{"compound": "InSb₃Se₃Te₃", "system": "neutral point defect Te(Se) (site 2 of 3) in a sheet, relative to the pure elements, supercell of 20 atoms", "method": "r2SCAN meta-GGA", "remark": "doubtful: it includes the strain energy of another functional's geometry", "E_f [eV]": 0.2}
{"compound": "rutile iridium(IV) oxide(001) surface", "system": "film thickness 4.7 Å", "method": "DFT (PBEsol)", "surface energy [J/m2]": 2.9}
{"compound": "β-TaNO(001) surface", "system": "film thickness 10.3 Å", "method": "DFT (PBEsol)", "electron affinity χ [eV]": 5.2}
{"compound": "SnMg₂Se₃", "space_group": "Immm", "system": "point defect Bi(Sn), 1-in-5 replacement", "method": "MACE-MPA-0 (machine-learned potential)", "ΔE_sub [eV]": 0.6}
{"compound": "Fe2CoNi3", "space_group": "C2", "system": "(100) surface, 8.1 Å film", "method": "DFT (PBE)", "⟨dNN⟩ [Å]": 2.439, "distance between the top and bottom atomic planes of the slab [Å]": 6.119, "smallest interatomic separation [Å]": 2.410}
{"compound": "NiFe", "space_group": "R-3m", "system": "(10-11) surface, 6.4 Å film", "method": "DFT (PBEsol)", "⟨dNN⟩ [Å]": 2.407, "distance between the top and bottom atomic planes of the slab [Å]": 5.616, "smallest interatomic separation [Å]": 2.394}
{"compound": "CoIrRu₂", "space_group": "I4/mmm", "method": "DFT-LDA", "remark": "doubtful: it includes the strain energy of another functional's geometry", "heat of formation [eV per atom]": 0.1}
{"compound": "Ni₃CoSi₄", "space_group": "Pm", "system": "neutral point defect Si(Ni) (site 3 of 3), 32-atom simulation cell", "method": "DFT (PBEsol)", "avg. 1NN radial relaxation around the defect (+ outward, − inward) [Å]": 0.041, "maximum change in position of a host atom [Å]": 0.202}
{"compound": "GaAl2N3", "space_group": "P3m1", "system": "Cd substituting for Ga, 1 in 4", "method": "PET-OMat-S (machine-learned potential)", "ΔE_sub [eV]": 3.7}
{"compound": "RbCl", "space_group": "Pm-3m", "system": "(110) surface, 16.5 Å film", "lab value": "RbCl (Fm-3m): electron affinity 0.5 eV (film, photoelectric yield with synchrotron radiation)", "method": "LAK", "electron affinity χ [eV]": 0.7}
{"compound": "Zn₂BeS₃(11-20) surface", "space_group": "P3m1", "system": "film thickness 7.3 Å", "method": "DFT (PBEsol)", "surface energy [J/m2]": 0.5}
{"compound": "PbSnSeTe(100) surface", "space_group": "P4/nmm", "system": "film thickness 4.4 Å", "method": "DFT (PBEsol)", "surface energy [J/m2]": 0.3}
{"compound": "Pt₂KSe₃", "space_group": "R-3m", "system": "neutral point defect Vac(K), 24-atom simulation cell", "method": "LAK", "remark": "doubtful: the moment doesn't fit the electron count, so bands are partly filled on this k-mesh", "total spin moment per cell [Bohr magnetons]": 0.710, "maximum atom-resolved spin moment [Bohr magnetons]": 0.053}
{"compound": "2H-MoTe2", "space_group": "P63/mmc", "system": "sheet, 3 layers", "method": "GLLB-SC", "remark": "doubtful", "orientationally averaged effective hole mass (harmonic average) [m_0]": 2.057}
{"compound": "AlCd(10-10) surface", "space_group": "R-3m", "system": "film thickness 4.3 Å", "method": "PBEsol+D3(BJ)", "remark": "doubtful", "electronic DOS in a window of about ±0.2 eV centered on the Fermi energy [states/eV per atom]": 0.458}
{"compound": "Sn₃ZrHfS₅Se₅", "space_group": "P3m1", "method": "PBE+D3(BJ)", "cell volume per atom [A^3/atom]": 24}
{"compound": "TaKS₃", "space_group": "R3m", "method": "PET-MAD-S 1.6 (machine-learned potential)", "cell volume per atom [A^3/atom]": 23}
{"compound": "ZnGeP₂ (zinc germanium diphosphide)", "space_group": "P-4m2", "system": "neutral point defect Vac(Zn), relative to the pure elements, supercell of 32 atoms", "method": "PET-OMat-S (machine-learned potential)", "E_f [eV]": 2.6}
{"compound": "wurtzite AlP", "space_group": "P63mc", "system": "(10-10) surface, 6.7 Å film", "method": "HSE06@PBE", "valence band maximum below the vacuum level [eV]": 6.2}
{"compound": "ordered SrZr₀.₅Ti₀.₅O₃(100) surface", "space_group": "I4/m", "system": "film thickness 11.2 Å", "method": "DFT (PBE)", "valence band maximum below the vacuum level [eV]": 6.1}
{"compound": "TaNbP2", "space_group": "Cm", "system": "neutral P vacancy (site 4 of 6), 36-atom cell, from the pure elements", "method": "r²SCAN+rVV10", "remark": "doubtful: it includes the strain energy of another functional's geometry", "E_f [eV]": 4.6}
{"compound": "Ga2AlAs3", "space_group": "Imm2", "system": "(010) surface, 6.0 Å film", "method": "HSE06@PBE", "calculated Eg [eV]": 0.8}
{"compound": "BSbO₄(100) surface", "space_group": "I-4", "system": "film thickness 4.8 Å", "method": "DFT (PBEsol)", "valence band maximum below the vacuum level [eV]": 6.3}
{"compound": "ordered Sn₀.₅Ge₀.₂₅Si₀.₂₅(11-20) surface", "space_group": "R3m", "system": "H-capped slab of thickness 4.2 Å", "method": "DFT (PBEsol)", "electron affinity χ [eV]": 3.3}
{"compound": "ordered GaP₀.₂As₀.₈(11-20) surface", "space_group": "R3m", "system": "film thickness 8.1 Å", "method": "DFT-LDA", "electron affinity χ [eV]": 4.1}
{"compound": "η2-AlCu", "space_group": "C2/m", "system": "(100) surface, 13.9 Å film", "method": "DFT (PBE)", "surface energy [J/m2]": 1.3}
{"compound": "ordered MgSi₀.₅Ge₀.₅N₂", "space_group": "Pc", "method": "DFT-LDA", "remark": "doubtful: it includes the strain energy of another functional's geometry", "heat of formation [eV per atom]": -1.2}
{"compound": "ScTiFe2O6", "space_group": "R3", "method": "DFT (PBE)", "remark": "not the ground state", "cell volume per atom [A^3/atom]": 11}
{"compound": "Si₃C(11-20) surface", "space_group": "P3m1", "system": "film thickness 3.4 Å", "method": "DFT (PBE)", "calculated smallest direct gap [eV]": 0.169}
{"compound": "Ir₃Ni₃Pd₂Si₈", "space_group": "Cm", "method": "r2SCAN meta-GGA", "cell volume per atom [A^3/atom]": 14}
{"compound": "ordered Zn₀.₇₅Cd₀.₂₅Te₀.₅Se₀.₅", "space_group": "Fmm2", "method": "DFT (PBE)", "remark": "doubtful", "one-third of the trace of the high-frequency dielectric tensor": 9.010, "polarization-averaged long-wavelength refractive index": 3.002}
{"compound": "antifluorite dipotassium telluride(111) surface", "system": "film thickness 4.8 Å", "method": "DFT (PBE)", "calculated Eg [eV]": 1.9}